| crystal | symmetry | method | result | experiment |
|---|---|---|---|---|
| LiCrVF$_6$ | P$\bar{3}$1c, #163 | HSE06 hybrid DFT | formation energy per atom -3.12 eV atom⁻¹ | - |
| Cu2SnS3 | Cc | HSEsol | net magnetic moment μ 0.00 Bohr magnetons per atom | - |
| NaLaCrRuO$_6$ | P2$_1$, #4 | r2SCAN+U | FM stabilisation energy with both spin configurations on a common structure -243.9 meV per magnetic atom; Δ(E_↑↓ − E_↑↑) per 1% increase in cell volume 8.57 meV per magnetic atom; volume expansion with ferromagnetically aligned spins relative to antiferromagnetically aligned spins 1.37 %; ratio of magnetic moment magnitudes, parallel to antiparallel spin order 1.08 | - |
| vanadium(II) fluoride | P2$_1$2$_1$2, #18 | r2SCAN+U | volume per atom 12.2 Å³/atom | VF2 (P42/mnm): volume = 12.44 Å³/atom (diffraction) |
| AgAsS$_2$ | Cc, #9 | DFT (PBE) | formation energy per atom -0.10 eV atom⁻¹ | - |
| CsK$_2$CuO$_2$ | P4$_2$/m, #84 | HSE06 hybrid DFT | computed band gap E$_g$ 3.05 eV | - |
| MnAg$_4$ | P$\bar{3}$m1, #164 | DFT (PBE) | net magnetic moment μ 0.00 Bohr magnetons per atom | - |
| CaCrF$_5$ | C2/c, #15 | r2SCAN+U | net magnetic moment μ 0.00 Bohr magnetons per atom | - |